Task: estimate the BEEF-vdW result for MnP-type nickel monosilicide (+1.5% biaxial strain parallel to (001)).
Answer: density of states within about 0.2 eV of the Fermi energy 0.283 states/eV per atom, energy relative to the unstrained structure 4.194 meV atom⁻¹ and mean biaxial stress (tension positive) 3.773 GPa

Q: What does SevenNet-l3i5 (machine-learned potential) give for NbTa₂Ru₃ [Cmmm, orthorhombic]?
A: The highest Γ-point phonon frequency of the simulation cell is 179.8 1/cm.

Q: What does MS1 give for Ga₅AlP₄Sb₂ [Pmm2, orthorhombic]?
A: The calculated band gap is 0.7 eV.

Task: estimate the SG4 result for Li₂BeSiTe₄ [I4̄, tetragonal].
Answer: mean electronic dielectric constant ε∞ 7.188, static refractive index n(0) averaged over directions 2.681 and Δn (ne − no) 0.097

Q: What does PET-OMat-S (machine-learned potential) give for BaPtAlIn [Cm, monoclinic]?
A: The highest Γ-point phonon frequency of the simulation cell is 280.8 1/cm.

Task: estimate the HSE06 result for niobium disilicide (NbSi₂) [Cmcm, orthorhombic] (-1.2% biaxial strain parallel to (001)).
Answer: calculated band gap 0.0 eV
As measured, unstrained NbSi2 (P6222) has a band gap of 0 eV (a metal, no gap).

Q: What does r2SCAN give for Nb₂AsP [Imm2, orthorhombic]?
A: The atomic volume is 17 Å3/atom.

Q: What does r2SCAN give for NbW2Si6 [C222]?
A: The min. optical phonon freq. at Γ (imag. as negative) is 154.3 1/cm.

Task: estimate the PET-OMat-S (machine-learned potential) result for silver fluoride (AgF) [P6₃/mmc, hexagonal] (-1.2% biaxial strain parallel to (0001)).
Answer: energy relative to the unstrained structure 0.411 meV atom⁻¹ and mean biaxial stress (tension positive) -0.379 GPa

Q: What does vdW-DF2 give for Co₂Fe [C2/c, monoclinic]?
A: The density of states within about 0.2 eV of the Fermi energy is 0.981 states/eV per atom, the spin polarization near EF is -65.30 % and the largest local spin magnetic moment μ_spin is 2.557 μB.

Task: estimate the r2SCAN result for Si3GeC4 [P-43m] (remark: doubtful: two programs disagree under PBEsol).
Answer: directionally averaged lattice thermal conductivity at 300 K without isotope scattering 294.6 W/m·K

Q: What does r2SCAN give for Sc₃Cu₂Zn [P4/mmm, tetragonal] (uniaxial strain ∥ [110]: +0.5%)?
A: The atomic volume is 17 Å3/atom.

Task: estimate the PET-OMAD-S (machine-learned potential) result for fluorite-type PtSn₂.
Answer: polycrystalline P-wave velocity 3.230 km s⁻¹, transverse wave speed cT in a polycrystalline solid 1.156 km s⁻¹ and Debye temperature (elastic) 138.8 K

Task: estimate the TM result for In2SbS [P4/mmm] (remark: doubtful).
Answer: Fermi velocity averaged over the Fermi surface 9.318 10⁵ m/s

Q: What does r2SCAN give for MnFe₂Pd [I4/mmm, tetragonal] (remark: not the ground state)?
A: The elastic stiffness c33 is 191.6 GPa, the elastic stiffness c44 is 73.80 GPa and the largest local spin magnetic moment μ_spin is 3.832 μB.

Task: estimate the LDA result for Cd₄HgSSe₄ [R3m, rhombohedral] (+1.6% biaxial strain parallel to (0001)).
Answer: atomic volume 27 Å3/atom

Task: estimate the DD-r2SCANH result for B₂PAs [P4̄m2, tetragonal].
Answer: calculated band gap 1.9 eV

Task: estimate the MACE-MPA-0 (machine-learned potential) result for TiCoZn [Cmcm].
Answer: min. optical phonon freq. at Γ (imag. as negative) 92.92 1/cm

Q: What does HSE06 give for W₂Ru [P4/mmm, tetragonal] (constrained to the Ta₂Ru lattice)?
A: The calculated band gap is 0.0 eV.

Q: What does SevenNet-0 (machine-learned potential) give for LaRuP [P6₃/mmc, hexagonal]?
A: The heat of formation is -0.9 eV per atom.

Q: What does PBEsol+SOC give for WCo₂ [Immm, orthorhombic]?
A: The net magnetization is 0.3 μB per atom.

Task: estimate the HSE06 result for AlB2-type ScZn₂.
Answer: atomic volume 18 Å3/atom

Task: estimate the HISS+SOC result for BaPdAgZn [R3m, rhombohedral].
Answer: atomic volume 25 Å3/atom

Task: estimate the LDA result for Mg4AuCu3 [P4/mmm].
Answer: atomic volume 15 Å3/atom

Q: What does HSE06 give for SrPbAs [Cmcm, orthorhombic]?
A: The density of states within about 0.2 eV of the Fermi energy is 0.311 states/eV per atom.

Task: estimate the PBEsol result for V₃Nb₃Ir₂ [R32, rhombohedral].
Answer: heat of formation -0.4 eV per atom

Q: What does HSE06 give for PdTl2F6 [Fm-3m]?
A: The atomic volume is 19 Å3/atom.

Q: What does DD-PBE0 give for Mg₂OS [Pmmn, orthorhombic] (+1.6% biaxial strain parallel to (001), zero out-of-plane strain)?
A: The calculated band gap is 4.7 eV.

Task: estimate the PET-OMat-S (machine-learned potential) result for Au₂Ag₅ [C2/m, monoclinic].
Answer: atomic volume 18 Å3/atom

Q: What does HSE06 give for Ba₂AuSb [Fm3̄m, cubic] (remark: doubtful: it includes the strain energy of another functional's geometry)?
A: The heat of formation is -1.0 eV per atom.

Q: What does PBEsol give for Ga₂Al₂In₃P₇ [Imm2, orthorhombic]?
A: The hole eff. mass (directional harmonic avg.) is 0.222 mₑ, the Hill shear modulus is 40.63 GPa, the E_VRH is 103.6 GPa, the highest Γ-point phonon frequency of the simulation cell is 431.2 1/cm, the mixing enthalpy with respect to Imm2 Ga₂Al₅P₇ and Imm2 Ga₂In₅P₇ is 0.815 meV atom⁻¹ and the νH is 0.275.

Task: estimate the mBEEF result for La₃In₂Ga [P3̄m1, trigonal] (+1.5% strain along [112̄0], no Poisson relaxation).
Answer: density of states within about 0.2 eV of the Fermi energy 0.582 states/eV per atom